DFT results

Compound	Space group	System	Theory	Remark	Result	measured
Na2LiSbS4	I-4	-	TASK	doubtful	mean electron mass 1.08 electron masses	-
lonsdaleite (C)	P63/mmc	-	PET-OMAD-S (machine-learned potential)	-	volume 6 Å³ per atom	volume 5.66 Å³/atom (diffraction)
Cr2CdC	Cm	parallel spin configuration	HISS	doubtful: the cell isn't fully relaxed	calculated band gap 0.0 eV	-
Cs2Al2Se3S	Pm	-	mBEEF	-	mean electron mass 0.38 electron masses	-
Li4Tl2Al2Se3S5	P1	-	DFT-HSE06	-	calculated band gap 2.7 eV	-
SnPdTe3Se	P3m1	-	DFT-PBEsol	-	volume 25 Å³ per atom	-
Ta4CoRh	F-43m	-	DFT-PBEsol	not the ground state; doubtful	Poisson's ratio (Hill average) 0.325; longitudinal speed of sound in a polycrystal 4.391 km/s; transverse speed of sound in a polycrystal 2.234 km/s; elastic Debye temperature 291.2 K	-
BaSc2Te4O12	P-1	-1.2% strain applied along the [100] axis	DFT-r2SCAN	-	calculated smallest direct gap 4.000 eV	-